GeSi5 [I-4m2], -0.8% uniaxial strain along [001]
functional: r2SCAN meta-GGA
lattice parameter a: 3.880 Å
c lattice constant: 16.28 Å
theoretical density: 2.888 g/cm³
mean nearest-neighbour (NN) spacing: 2.361 Å
minimum distance from Ge to its nearest neighbors: 2.387 Å
longest Ge–X distance (X = first-shell neighbor): 2.387 Å

La3AlC [Pm-3m]
functional: DFT (PBEsol)
frequency of the lowest Γ-point optical mode (negative values denote imaginary frequencies): -100.2 cm^-1

Sr3TiAl2O9 [P-3m1, #164]
functional: DFT (PBEsol)
remark: without LO-TO splitting
highest phonon wavenumber at q = 0 (without LO–TO splitting): 752 cm^-1

Au2Si [Cmcm]
functional: r2SCAN meta-GGA
heat of formation: 0.07 eV/atom

CdSbCl [P2_1/m, #11]
functional: rVV10
calculated E_gap: 0.60 eV

NaH3N3C3O3Cl [R3m, #160]
functional: HSE06 hybrid DFT
calculated E_gap: 6.40 eV

Mn2Pt3 [I4/mmm]
functional: r2SCAN meta-GGA
remark: not the ground state
bulk modulus B0: 192 GPa

KNaTl2Br4 [P2/m, #10]
functional: DFT (PBEsol)
remark: without LO-TO splitting
highest phonon wavenumber at q = 0 (without LO–TO splitting): 140 cm^-1

HfCu3Se2S2 [Cmm2]
functional: r2SCAN meta-GGA
mean bond length at the Se site for 4-fold coordination: 2.511 Å

NbGa [Cmcm, #63]
functional: TM
remark: doubtful: the average over energy may be far from the value at the Fermi level itself, and can even change the other way
DOS near EF (about ±0.2 eV): 0.268 states/eV per atom

pyrite-type ZnO2, -1.5% biaxial strain in the (001) plane
functional: r2SCAN meta-GGA
remark: without LO-TO splitting
highest phonon wavenumber at q = 0 (without LO–TO splitting): 892 cm^-1

MgMoN2 [P6_3/mmc, #194], +6.75% shear strain between [0001] and [11-20]
functional: DFT (PBEsol)
strain energy: 24.36 meV atom⁻¹
shear stress: 12.00 GPa

SrTiIr [P4/nmm]
functional: DFT (PBEsol)
heat of formation: -0.47 eV/atom

Ta3Mn3Ir3Al2Tl [Imm2, #44]
functional: PET-OMat-S (machine-learned potential)
frequency of the lowest Γ-point optical mode (negative values denote imaginary frequencies): 88.82 cm^-1

CuO [P4_2/mmc, #131]
functional: r2SCAN meta-GGA
volume per atom: 10.7 Å^3/atom
measured: CuO (C2/c): volume 9.85 Å³/atom (diffraction)

Ni2P [P-62m]
functional: r2SCAN meta-GGA
theoretical density: 7.541 g/cm³
mean nearest-neighbour (NN) spacing: 2.240 Å
lattice parameter a: 5.813 Å
c lattice constant: 3.349 Å
Ni-site bond distance averaged over the first neighbor shell: 2.448 Å
measured: density 7.331 g/cm³ (x-ray), a = 5.865, c = 3.387 Å (Guinier X-ray powder diffraction)

NaAgTe [Cmme, #67]
functional: MACE-MPA-0 (machine-learned potential)
remark: doubtful: it relaxed to a cell whose proportions differ from the given one's by over 8%
volume per atom: 34.0 Å^3/atom

Ir6Cd3Al2Ga [Cmmm, #65]
functional: DFT (PBEsol)
polycrystalline P-wave velocity: 4.614 km s⁻¹
vt (polycrystal): 2.350 km s⁻¹
elastic-constant Debye temperature TD: 318.9 K

Ge3SnTe4 [R-3m, #166]
functional: DFT-LDA
remark: doubtful: it includes the strain energy of another functional's geometry
heat of formation: -0.09 eV/atom

VMoSi2C4 [P3m1, #156], at 4 GPa
functional: DFT (PBEsol)
volume per atom: 11.0 Å^3/atom

Na2Hf3ZrN6 [Cm, #8]
functional: SOGGA
remark: doubtful
hole effective mass mh* harmonically averaged over directions: 0.453 m0

TaNb3Au2 [Amm2]
functional: r2SCAN meta-GGA
frequency of the lowest Γ-point optical mode (negative values denote imaginary frequencies): 71.49 cm^-1

TaW4Nb [P-3m1, #164]
functional: r2SCAN meta-GGA
heat of formation: -0.07 eV/atom

CsRbIn2O4 [I-4, #82]
functional: DFT (PBEsol)
heat of formation: -1.52 eV/atom

Mn3FeAl4 [P4/mmm], +3% biaxial strain in the (110) plane, other dimensions held
functional: DFT (PBEsol)
remark: without LO-TO splitting
highest phonon wavenumber at q = 0 (without LO–TO splitting): 348 cm^-1

InAl2GaAsBi3 [Pm], at 1 GPa
functional: r2SCAN meta-GGA
longest As–X distance (X = first-shell neighbor): 2.664 Å
volume change: -2.019 %

ScCuSSe [P3m1, #156], on the lattice of LuCuSSe
functional: r2SCAN meta-GGA
mean nearest-neighbour (NN) spacing: 2.411 Å
mean Sc-site bond distance (CN = 6): 2.723 Å

kesterite Cu2ZnSnSe4 [I-4, #82], -0.5% biaxial strain in the (100) plane
functional: r2SCAN+rVV10
volume per atom: 22.7 Å^3/atom
measured: unstrained Cu2ZnSnSe4 (I-42m): volume 22.93 Å³/atom (diffraction)

CaNiCuSi2 [I-4m2, #119]
functional: PBEsol+DMFT
max. long-lived d moment (PM state): 0.064 μ_B
maximum instantaneous local moment of a d shell: 0.961 μ_B
ratio of the quasiparticle effective mass to the band mass: 1.107

alpha-V2O5 [Pmmn], -1.5% biaxial strain in the (100) plane
functional: MS1
calculated direct gap Eg,dir: 2.269 eV
measured: unstrained V2O5 (Pmmn): smallest direct gap 2.3 eV (powder, diffuse reflectance)

magnesite (MgCO3) [R-3c], -1.5% uniaxial strain along [1-100]
functional: HSE06 hybrid DFT
calculated E_gap: 7.09 eV

TiGeSi [C2/c, #15]
functional: r2SCAN meta-GGA
DOS near EF (about ±0.2 eV): 0.347 states/eV per atom
free-carrier plasma energy averaged over all directions: 5.199 eV
direction-averaged resistivity scaling figure of merit (ρ0λ): 12.78 10⁻¹⁶ Ω m²